First-principles data

[DFT (PBE)] WMoN2 in P3m1, neutral Mo vacancy (site 2 of 2), 32-atom cell: density of states within about 0.4 eV of the Fermi level = 0.412 states/eV per atom
[PBE+D3] InGaSe₂ in P6₃mc, sheet, layer count 1 (remark: doubtful: it includes the strain energy of another functional's geometry): formation energy = -0.48 eV/atom
[DFT (PBE)] PdCdHgAl in Pm: density of states within about 0.4 eV of the Fermi level = 0.327 states/eV per atom
[HSE06@PBE] monoclinic ZrO2 in P21/c, (010) surface, 7.9 Å film: theoretical band gap = 3.58 eV [observed: bulk ZrO2 (P21/c): band gap 5.5 eV]